Calculated properties

Task: estimate the PBEsol result for orthorhombic indium monosulfide (at a pressure of 2 GPa).
Answer: cell volume per atom 21.7 Å^3/atom
Measurements on InS (Pnnm) at ambient pressure find a volume of 23.29 Å³/atom (diffraction).

Q: What does PBEsol give for chalcopyrite magnesium germanium arsenide (using the MgSiAs<sub>2</sub> cell parameters)?
A: The directionally averaged hole effective mass (harmonic mean) is 0.157 m0, the Hill shear modulus is 22.59 GPa, the modulus of elasticity (Hill average) is 61.16 GPa, the elastic stiffness c11 is 103.2 GPa and the elastic stiffness c12 is 56.97 GPa.

Q: What does MACE-MPA-0 (machine-learned potential) give for Li2ZrWO6 (R3)?
A: The Hill shear modulus is 72.95 GPa, the modulus of elasticity (Hill average) is 179.6 GPa, the elastic stiffness c11 is 200.1 GPa, the elastic stiffness c12 is 54.58 GPa, the elastic stiffness c13 is 70.66 GPa and the elastic stiffness c33 is 211.4 GPa.

Task: estimate the PBE+D3(BJ) result for TaMoSe<sub>4</sub> (P-6m2).
Answer: cell volume per atom 20.5 Å^3/atom

Q: What does GFN1-xTB (tight binding) give for beta-silicon nitride?
A: The cell volume per atom is 11.3 Å^3/atom.
In experiments on it, the volume is 10.39 Å³/atom (200 K, diffraction).

Q: What does MACE-MPA-0 (machine-learned potential) give for MgCdZn<sub>2</sub>O<sub>4</sub> (P3m1) (P3m1 chemical order, 30% hetero-pairs)?
A: The Hill shear modulus is 31.65 GPa, the modulus of elasticity (Hill average) is 86.44 GPa, the elastic stiffness c11 is 149.6 GPa, the elastic stiffness c12 is 84.43 GPa, the elastic stiffness c13 is 80.32 GPa and the elastic stiffness c33 is 178.3 GPa.

Task: estimate the PBE result for Li<sub>2</sub>PbMgP<sub>2</sub>O<sub>8</sub> (P-3) (-1.6% uniaxial strain parallel to [11-20]).
Answer: E<sub>strained</sub> − E<sub>unstrained</sub> 1.179 meV atom⁻¹ and uniaxial stress (tension positive) -2.067 GPa

Task: estimate the PBEsol result for bcc nickel.
Answer: volumetric mass density 9.311 g/cm³, avg. NN distance r<sub>NN</sub> 2.387 Å, lattice parameter a 2.756 Å and ⟨d⟩ from the Ni site to its 8 NNs 2.387 Å
Experimentally, Ni (Fm-3m) has a density of 8.91 g/cm³ (300 K, bulk). Experimentally, Ni (Im-3m) has a = 2.82 Å (film, 3.5 nm, grazing-angle XRD).

Q: What does vdW-DF2 give for CoAuSb<sub>4</sub> (C2/m) (using the CoAuBi<sub>4</sub> cell parameters)?
A: The electronic DOS in a window of about ±0.2 eV centered on the Fermi energy is 0.779 states/eV per atom.

Q: What does vdW-DF-cx give for lithium iridate (C2/m) (+2% uniaxial strain parallel to [001])?
A: The magnetic moment per atom is 0.17 μB/atom.

Q: What does PBEsol give for AuSbW<sub>2</sub>O<sub>8</sub> (P2)?
A: The cell volume per atom is 13.3 Å^3/atom.

Q: What does r2SCAN give for PtNiGe<sub>2</sub> (Pmc2<sub>1</sub>)?
A: The electronic DOS in a window of about ±0.2 eV centered on the Fermi energy is 0.258 states/eV per atom.

Task: estimate the HSEsol result for MnMoN2 (P-6m2) (+1% biaxial strain in the (11-20) plane).
Answer: magnetic moment per atom 0.00 μB/atom

Task: estimate the PW91 result for Fe2Co2Pd3Ni (P2/m) (+1.6% biaxial strain in the (001) plane).
Answer: magnetic moment per atom 1.44 μB/atom

Task: estimate the PBE result for YGe<sub>2</sub>SbTe<sub>5</sub> (P3m1) (at a pressure of 4 GPa) (remark: doubtful).
Answer: average electron effective mass 0.17 m0

Q: What does MACE-MPA-0 (machine-learned potential) give for Pb4Mg2Se4TeS (Amm2)?
A: The formation energy is -0.68 eV per atom.

Task: estimate the PET-OMat-S (machine-learned potential) result for HfMo<sub>2</sub>N<sub>3</sub> (C2/m) (+0.8% uniaxial strain parallel to [010]).
Answer: E<sub>strained</sub> − E<sub>unstrained</sub> 0.689 meV atom⁻¹ and uniaxial stress (tension positive) 2.645 GPa

Task: estimate the PBEsol result for FeCoNi (I4mm) (under biaxial strain of +2% in the (100) plane, other dimensions fixed).
Answer: magnetic moment per atom 1.67 μB/atom
In experiments on unstrained Fe0.3333Co0.3333Ni0.3333 (alloy, Fm-3m), the saturation moment per atom is 1.7 μB (5 K, SQUID magnetometry).

Task: estimate the r2SCAN result for tetragonal silver niobate.
Answer: volumetric mass density 6.801 g/cm³, avg. NN distance r<sub>NN</sub> 2.097 Å, lattice parameter a 5.534 Å, lattice parameter c 3.966 Å and min. NN distance for Ag 2.530 Å
Measurements on AgNbO3 (P4/mbm) find a = 5.582, c = 3.959 Å (tetragonal P4/mbm, 733 K). Measurements on AgNbO3 (phase not stated) find a density of 6.8 g/cm³ (theoretical (X-ray) density).

Q: What does r2SCAN give for Mg3Zn3Ga4N8 (C2) (on the lattice of Mg3Zn3Al4N8)?
A: The avg. NN distance r<sub>NN</sub> is 1.959 Å and the ⟨d⟩ from the Ga site to its 4 NNs is 1.956 Å.

Task: estimate the revPBE result for Sr2PdZnSi6 (Cm).
Answer: cell volume per atom 19.6 Å^3/atom

Task: estimate the PBE result for a freestanding sheet of germanium selenide (ε<sub>biax</sub> = -1.5% in plane).
Answer: electron affinity 3.60 eV

Q: What does optB86b-vdW give for hexagonal sodium bismuthide (P6<sub>3</sub>/mmc)?
A: The cell volume per atom is 30.6 Å^3/atom.

Task: estimate the MACE-MPA-0 (machine-learned potential) result for a freestanding sheet of zirconium disulfide.
Answer: wavenumber of the lowest-lying optical phonon at the Brillouin zone centre (negative if imaginary) 169.5 1/cm

Q: What does PBE give for BaZrNi<sub>10</sub> (P6/mmm) (ε<sub>biax</sub> = -1% in the (0001) plane)?
A: The cell volume per atom is 13.7 Å^3/atom.

Task: estimate the HSE06@PBE result for β-GaS (P63/mmc) (-0.8% biaxial strain in the (0001) plane).
Answer: calculated band gap 2.31 eV
Experiment gives unstrained GaS (P63/mmc) a band gap of 2.5 eV.

Q: What does PET-OMat-S+D3(BJ) (machine-learned potential) give for orthorhombic NbPO5 (Pnma) (+2% uniaxial strain along [100])?
A: The E<sub>strained</sub> − E<sub>unstrained</sub> is 3.058 meV atom⁻¹ and the uniaxial stress (tension positive) is 3.305 GPa.

Q: What does r2SCAN give for Ti<sub>2</sub>SnSiO<sub>8</sub> (Pmmm) (at a pressure of 4 GPa)?
A: The directionally averaged hole effective mass (harmonic mean) is 1.859 m0.

Task: estimate the PBE0 result for CdSiNSb (P3m1) (at 1 GPa).
Answer: calculated band gap 0.86 eV

Q: What does r2SCAN give for ordered Ti<sub>0.75</sub>Hf<sub>0.25</sub> (P6<sub>3</sub>/mmc)?
A: The volumetric mass density is 7.204 g/cm³, the avg. NN distance r<sub>NN</sub> is 2.918 Å, the lattice parameter a is 6.024 Å, the lattice parameter c is 4.725 Å and the ⟨d⟩ from the Hf site to its 12 NNs is 2.989 Å.

Task: estimate the PBEsol result for Ba<sub>2</sub>ZrSnO<sub>6</sub> (P4/mmm).
Answer: lattice parameter a 4.175 Å, lattice parameter c 8.278 Å, volumetric mass density 6.682 g/cm³, avg. NN distance r<sub>NN</sub> 2.243 Å, shortest Zr–neighbor distance in the first coordination shell 2.087 Å and longest Zr bond length in the first coordination shell 2.088 Å

Task: estimate the PW91 result for Fe<sub>2</sub>CoPdNi<sub>4</sub> (Pmmm) (remark: doubtful: it includes the strain energy of another functional's geometry).
Answer: formation energy -0.06 eV per atom